With r2SCAN, we obtain for In$_2$TeS$_2$(101) (#109) a surface energy of 0.4 J/m2. With a hydrogen-like model (on r²SCAN+rVV10's band mass), we obtain for a sodium-for-mercury substitution (Na$_\text{Hg}$) in Hg$_2$BeTe$_3$ (#36) (remark: a hydrogen-like estimate) a defect's deepest level, from the nearer band edge of 0.02 eV and a dopant acceptor level above the valence-band top of 0.02 eV. Calculations on LaY$_{17}$Bi$_6$O$_{36}$ (#1) with r²SCANh yield a computed band gap of 3.8 eV. With r2SCAN, we obtain for Sr$_2$MgGa$_3$ (#8) a density of 4.48 g/cm³, an energy above competing phases of 52 meV/atom, a cohesive energy of 2.74 eV/atom and a states at Fermi level of 0.37 per eV per atom. Calculations on a neutral In vacancy in SrCuIn4 (Cmcm) (In-rich) with r2SCAN yield a formation energy of 0.8 eV. Calculations on CaAuBi (#186) with r²SCAN+rVV10 yield an elongation of the equilibrium shape of 1, a flatness of the equilibrium shape of 1.133, a mean surface energy of the equilibrium shape of 0.77 J/m², a formation energy of a 5 nm particle of -0.600 eV per atom and a sphericity of the equilibrium shape of 0.95. Calculations on Au$_6$InAl$_2$(103) (#139) with r²SCAN+rVV10 yield a surface energy of 1.1 J/m2. Calculations on ScAlB4 (P6/mmm) with r²SCAN+rVV10 yield a surface energy of the lowest termination of the easiest face of 1.52 J/m² and a work function of the lowest termination of the easiest face of 4.82 eV. With r²SCAN+rVV10, we obtain for Sc3S (Cmcm) an elongation of the equilibrium shape of 1.17, a flatness of the equilibrium shape of 1.09, a share of the equilibrium shape on its main form of face of 20 %, a mean surface energy of the equilibrium shape of 1.336 J/m², a formation energy of a 5 nm particle of -0.810 eV per atom and a sphericity of the equilibrium shape of 0.95. With r2SCAN, we obtain for Na$_3$AlP$_2$ (#72) a volume of 22 Å³/atom. Experimentally, it has a volume of 22.63 Å³/atom (diffraction). Calculations on alpha-Ga$_4$GeO$_8$ (#12) with r²SCAN+rVV10 yield an electrons' distance to the next band at their edge of 2.87 eV, a holes' least distance to the next band, among the states near their edge of 0.20 eV, a hole mass in the lightest direction of 3.46 mₑ, a hole mass in the heaviest direction of 20.61 mₑ, a distance from the holes' edge to the other spin's of 0.00 eV and a holes' distance to the next band at their edge of 0.61 eV. Calculations on Sr3CaO4 (Pm-3m) with r2SCAN yield a volume of 16 Å³/atom.